crystal	symmetry	system	experiment	method	remark	result
Ba2HFI2	P-4m2	+1.6% uniaxial strain along [110], other dimensions held	-	DD-r2SCANH	-	calculated VBM–CBM gap 5.67 eV
MgCu4In	F-43m	-	-	r2SCAN	-	atomic volume 14.2 A^3/atom
CaNiSe2	Cmcm	-	-	MS1	-	average DOS within approximately ±0.2 eV of the Fermi level 0.430 states/eV per atom
AlN	Fm-3m	-2.4% biaxial strain in the (001) plane	unstrained AlN (wurtzite, P63mc): static permittivity 8.5 (approximate)	r2SCAN	-	static ε_r 18.1
Cd3SbCl3	Pm	-	-	HSE06	-	maximum zone-centre vibrational frequency of the computational cell 233.2 cm⁻¹
Mn2P	I4/mcm	-	-	PET-OMat-S (machine-learned potential)	-	Voigt–Reuss–Hill shear modulus 72.61 GPa; VRH-averaged elastic modulus E 182.2 GPa; single-crystal elastic constant C11 250.8 GPa; single-crystal elastic constant C12 83.09 GPa; single-crystal elastic constant C13 80.54 GPa; single-crystal elastic constant C33 154.6 GPa
InGa4AlP6	P3m1	-	-	HISS	without LO-TO splitting	maximum zone-center phonon frequency (no LO-TO splitting) 480 cm⁻¹
ordered RbCuS0.5Se0.5	Amm2	on the lattice of Cs2Cu2SSe	-	PBEsol	-	lowest zone-center optical phonon frequency (negative if imaginary) 30.28 cm⁻¹; relative permittivity ε_r (electronic contribution, averaged over directions) 4.209; static refractive index n(0) averaged over directions 2.052
ordered MgS0.5Te0.5	R3m	+3% biaxial strain in the (0001) plane	-	LAK	-	atomic volume 29.4 A^3/atom
ordered Mg0.5Cd0.25Zn0.25S	Cm	-	-	r2SCAN	-	lowest zone-center optical phonon frequency (negative if imaginary) 54.54 cm⁻¹; relative permittivity ε_r (electronic contribution, averaged over directions) 4.521; static refractive index n(0) averaged over directions 2.126
MgYScHfO6	R3	-2.4% biaxial strain in the (0001) plane	-	HSE06	-	calculated minimum direct band gap 6.463 eV
SrCaSb	I4/mmm	-	-	LDA+SOC	-	bulk elastic modulus 38 GPa
Ba4ZrSnO8	Cmmm	-	-	HSE06	-	calculated VBM–CBM gap 5.01 eV
Mg2SnGe2O8	C2/m	-	-	SevenNet-l3i5 (machine-learned potential)	-	Voigt–Reuss–Hill shear modulus 42.60 GPa; VRH-averaged elastic modulus E 115.7 GPa; maximum zone-centre vibrational frequency of the computational cell 659.5 cm⁻¹; Poisson's ratio (Voigt–Reuss–Hill average) 0.357; polycrystalline P-wave velocity 6.217 km/s; transverse elastic wave velocity in the polycrystal 2.929 km/s
CdIrF6	R-3	-	-	HSE06	-	atomic volume 15.2 A^3/atom
lonsdaleite (C)	P63/mmc	-	a = 2.518, c = 4.183 Å (polycrystal, XRD Rietveld refinement); C (phase not stated): density 3.51 g/cm³	r2SCAN	-	crystallographic density D_x 3.518 g/cm^3; nearest-neighbor distance averaged over all atoms 1.538 Å; lattice parameter a 2.505 Å; c-axis length 4.172 Å; average nearest-neighbor distance at the 4-coordinate C site 1.544 Å